Computed values

Task: estimate the BLYP result for NiAs-type magnesium telluride ((10-10) in-plane biaxial strain of -2%).
Answer: hole mass (harmonic mean over directions) 0.271 m_e, energy relative to the unstrained cell 5.314 meV/atom and mean in-plane stress, positive in tension -1.650 GPa

Task: estimate the rSCAN result for wurtzite magnesium monosulfide [P63mc].
Answer: theoretical smallest direct gap 4.040 eV

Task: estimate the rVV10 result for In8 S1 Se6 W1 [P3m1] (external pressure of 1.5 GPa).
Answer: density of states within about 0.4 eV of the Fermi level 0.320 states/eV per atom

Task: estimate the PBE+D3(BJ) result for SiSe2 (silicon(IV) selenide) [Ibam].
Answer: volume 27.0 Å³/atom
Experimentally, it has a volume of 28.25 Å³/atom (diffraction).

Task: estimate the rev-vdW-DF2 result for Au1 H4 Y1 [Cmmm].
Answer: formation energy -0.17 eV/atom

Task: estimate the GGA-PBEsol result for Cu2 In1 O4 Sc1 [C2/m] (under uniaxial strain of +1.5% in the [001] direction, other dimensions fixed).
Answer: theoretical band gap 1.11 eV

Task: estimate the GGA-PBE result for Cl1 K1 O3 [R3m].
Answer: mean electron effective mass 1.43 m_e

Task: estimate the r²SCAN result for ZnCdTe2 [P-4m2] (at 1.5 GPa).
Answer: change in volume -3.079 %

Q: What does GGA-PBE give for rhombohedral tetraaluminium tricarbide [R-3m] ((0001) in-plane biaxial strain of +1.5%)?
A: The strain normal to the (0001) plane is -0.432 %.

Q: What does r²SCAN give for Al2 In1 N4 Sc1 [P3m1] (external pressure of 3 GPa)?
A: The static dielectric constant is 10.2.

Task: estimate the LDA result for O4 Ta1 Ti1 [Pmn21].
Answer: net magnetic moment 0.04 μB/atom

Task: estimate the GGA-PBEsol result for GeS (germanium(II) sulfide) [P63/mmc].
Answer: density of states within about 0.2 eV of the Fermi level 0.143 states/eV per atom

Task: estimate the GGA-PBE result for AsFeO3 [R3m].
Answer: hole mass (harmonic mean over directions) 1.560 m_e and largest spin moment on one atom 3.765 μB

Task: estimate the SevenNet-0 (machine-learned potential) result for Hf1 Nb1 O8 Zr2 [Cm].
Answer: bulk modulus 152 GPa

Q: What does PET-MAD-S 1.6 (machine-learned potential) give for Ag2 Al1 Li1 [P4/mmm] (P4/mmm chemical order, 33% hetero-pairs)?
A: The volume is 15.6 Å³/atom.
As measured, Ag2 Al1 Li1 (Fm-3m) has a volume of 15.74 Å³/atom (diffraction).

Task: estimate the GGA-PBE result for Al1 La2 O6 Sc1 [P4/mmm] (remark: doubtful: it includes the strain energy of another functional's geometry).
Answer: formation energy -3.30 eV/atom

Task: estimate the GGA-PBEsol result for RuWCN [P-6m2] (at 6 GPa).
Answer: change in volume -1.644 %

Task: estimate the PBE+U result for Co2 F9 Ni1 Rb3 [R-3m].
Answer: volume 16.0 Å³/atom

Q: What does rev-vdW-DF2 give for PtVGeSi [Pm] (-3% biaxial strain in the (001) plane)?
A: The volume is 15.0 Å³/atom.

Q: What does r²SCAN give for C4 Nb3 Ta1 [Pmm2] (+3.6% biaxial strain parallel to (100), zero out-of-plane strain)?
A: The density of states within about 0.4 eV of the Fermi level is 0.231 states/eV per atom.

Q: What does GGA-PBE give for Ca1 Ni5 Sr1 Zn5 [Cmm2] (under uniaxial strain of +3% in the [100] direction)?
A: The volume is 16.3 Å³/atom.

Task: estimate the AM05 result for Al3 Sn1 [I4/mmm].
Answer: theoretical band gap 0.00 eV

Task: estimate the LDA result for a 2D form of Cd1 S1 Se1 Sn1 (keeping the SnGeSSe lattice).
Answer: height between the outermost atoms 2.769 Å

Q: What does GGA-PBEsol give for Al1 Ga1 In2 Sb4 [Pmm2] (remark: without LO-TO splitting)?
A: The highest zone-center phonon frequency is 298 cm-1.

Q: What does LDA give for Ag1 Mo3 [P2/m] (under uniaxial strain of +3% in the [100] direction)?
A: The volume is 15.3 Å³/atom.

Task: estimate the GGA-PBE result for Pb2 S3 Sn1 [P-3m1].
Answer: volume 26.4 Å³/atom

Task: estimate the PBEsol0 result for Ge1 O4 Ti1 [P-3m1].
Answer: theoretical band gap 5.61 eV

Task: estimate the PET-OMat-S (machine-learned potential) result for orthorhombic calcium dibromide (under uniaxial strain of -1% in the [010] direction).
Answer: volume 34.3 Å³/atom
As measured, unstrained CaBr2 (Pnnm) has a volume of 32.74 Å³/atom (diffraction).

Task: estimate the PBE+D3 result for alpha-PbO2-type silicon(IV) oxide.
Answer: mean electron effective mass 0.38 m_e
Experimentally, SiO2 (amorphous) has an electron mass of 0.5 m_e (film, tunnelling effective mass, thermally grown thin oxide, Fowler-Nordheim tunnelling).

Q: What does GGA-PBEsol give for Hf3TiO8 [Amm2]?
A: The volume is 10.5 Å³/atom.

Task: estimate the revTPSS result for B2NSb [P3m1].
Answer: formation energy 0.80 eV/atom

Task: estimate the GGA-PBE result for C4 Mo1 Nb1 Zr2 [R3m].
Answer: volume 11.9 Å³/atom